formula	space group	system	functional	remark	result	experimental value
rhombohedral Pb5S3Te2	R-3m, #166	-1.6% isotropic strain within the (0001) plane	DFT (PBEsol)	doubtful: the gap is so narrow that the bands may be crossed or inverted	calculated minimum direct band gap 0.339 eV	-
hexagonal Ti4InAlC2	P-6m2, #187	+3% isotropic strain within the (0001) plane	DFT (PBEsol)	-	volume 14.8 Å^3/atom	-
tetragonal AgCuAl4	P4/mmm, #123	-	DFT (PBEsol)	-	volume 17.4 Å^3/atom	-
orthorhombic InAlN2	Pmn2_1, #31	-	DFT (PBE)	-	calculated band gap Eg 0.98 eV	Al0.5In0.5N (alloy, wurtzite, P63mc): optical gap 2.56 eV (film, sputtered on sapphire, degenerate n-type 10^20-10^21 cm-3, Burstein-Moss shifted)
tetragonal Ti3Ta2Ru4Cu	P4mm, #99	-	RPBE	doubtful: it includes the strain energy of another functional's geometry	heat of formation -0.42 eV/atom	-
tetragonal Pb2ZrTiO6 (lead zirconate titanate 50/50)	P4mm, #99	-	DFT (PBEsol)	-	volume 13.5 Å^3/atom	-
cubic rubidium triiodoplumbate	Pm-3m, #221	-	MS2	-	heat of formation -1.10 eV/atom	-
hexagonal dicobalt germanide	P6_3/mmc, #194	-	DFT (PBEsol)	-	volume 11.1 Å^3/atom	-
orthorhombic Sr2HfPbO6	Pmm2, #25	-	DFT (PBEsol)	-	density 7.516 g/cm3; ⟨dNN⟩ 2.166 Å; a-axis length 4.141 Å; lattice parameter b 8.305 Å; length of lattice vector c 4.220 Å; average Pb-site bond length (6 nearest neighbors) 2.114 Å	-
monoclinic strontium zinc tungstate	-	-	DFT (PBE)	-	a-axis length 5.676 Å; lattice parameter b 5.677 Å; length of lattice vector c 9.810 Å; density 6.699 g/cm3; ⟨dNN⟩ 2.077 Å; conventional-cell β 125.3 °	a = 5.632 Å (powder XRD, on the paper's own axes)
zinc-blende ZnSe	-	-	PET-OMat-S+D3(BJ) (machine-learned potential)	-	volume 22.7 Å^3/atom	volume 22.55 Å³/atom (diffraction)
hexagonal Ni2Ge (dinickel germanide)	P6_3/mmc, #194	-1% isotropic strain within the (0001) plane	PET-MAD-S 1.6 (machine-learned potential)	-	energy difference ΔE with respect to the unstrained lattice 3.168 meV atom⁻¹; avg. in-plane stress (+ = tension) -4.452 GPa	-
monoclinic Ta2WS6	Cm, #8	-	DFT (PBE)	-	calculated band gap Eg 0.00 eV	-
rhombohedral BiFeO3	R3c	at 2.5 GPa	DFT (PBEsol)	-	magnetization M 0.00 μB per atom	BiFeO3 (perovskite): saturation moment per atom 0.01 μB (in a saturating field, 5 K, weak ferromagnetism of canted antiferromagnet, epitaxial film, SQUID magnetometry)
hexagonal VZrS2Te2	P-6m2, #187	-	optB88-vdW	-	heat of formation -0.80 eV/atom	-
tetragonal SmPd2Zn2	I4/mmm, #139	-	DFT (PBE)	-	DOS within ~0.2 eV of EF 2.532 states/eV per atom; spin polarization ratio near the Fermi energy 87.57 %; max. atomic spin moment ms 5.500 μ_B	-
monoclinic MgCdZnO3	Cm, #8	(001) in-plane biaxial strain of +1.5%, no out-of-plane cell relaxation	DFT-LDA	-	me* 0.16 mₑ	-
cubic Sr2TiSnO6	Fm-3m, #225	-	HSE06 hybrid DFT	-	calculated minimum direct band gap 4.800 eV	-
orthorhombic Ta2W2CN3	Imm2, #44	+2.4% uniaxial deformation along [100], cell otherwise fixed	DFT (PBEsol)	-	DOS within ~0.2 eV of EF 0.253 states/eV per atom; energy difference ΔE with respect to the unstrained lattice 12.21 meV atom⁻¹; uniaxial stress σ (positive in tension) 15.50 GPa	-
hexagonal Sc2CuSnN4	P-6m2, #187	-	LAK	doubtful: it includes the strain energy of another functional's geometry	heat of formation -0.62 eV/atom	-
rhombohedral Cd5S4Se	R3m, #160	-	PW91	-	volume 26.3 Å^3/atom	-
hexagonal TaSiC2	P6_3mc, #186	-	DFT (PBE)	-	DOS within ~0.2 eV of EF 0.336 states/eV per atom	-
monoclinic Mg2CdZnO4	Pm, #6	-	AM05	doubtful	harmonic average of the effective mass of holes over crystal directions 0.730 mₑ	-
rock-salt caesium chloride	Fm-3m, #225	-	DFT (PBE)	-	volume 43.4 Å^3/atom	volume 43.24 Å³/atom (diffraction)
trigonal In3P2Sb	P3m1, #156	-	DFT (PBE)	-	lowest optical phonon frequency at Γ (imaginary shown as negative) 32.62 1/cm	-
As2S3 (arsenious sulfide)	-	freestanding sheet	HSE06@PBE	-	calculated minimum direct band gap 3.085 eV	-
trigonal TiCrMoN3	P3m1, #156	under an applied pressure of 6 GPa	PET-OMat-S (machine-learned potential)	-	volume 9.3 Å^3/atom	-
cubic CsI (caesium iodide)	Fm-3m, #225	-	MACE-MPA-0 (machine-learned potential)	-	volume 58.1 Å^3/atom	CsI (Pm-3m): volume 47.62 Å³/atom (diffraction)
tetragonal Sr2TiRuO6	P4/mmm, #123	under an applied pressure of 2 GPa	DFT (PBE)	doubtful	magnetization M 0.07 μB per atom	-
Y3O4Cl	P4/mmm	-	HSE06@PBE	-	calculated minimum direct band gap 3.705 eV	-
monoclinic SiGe	C2/m, #12	-	PET-OMat-S (machine-learned potential)	-	volume 21.9 Å^3/atom	-
In6CrO12	R-3	-	DFT (PBEsol)	-	density 6.824 g/cm3; ⟨dNN⟩ 1.982 Å; a-axis length 9.385 Å; length of lattice vector c 8.928 Å; average Cr-site bond length (6 nearest neighbors) 1.847 Å	-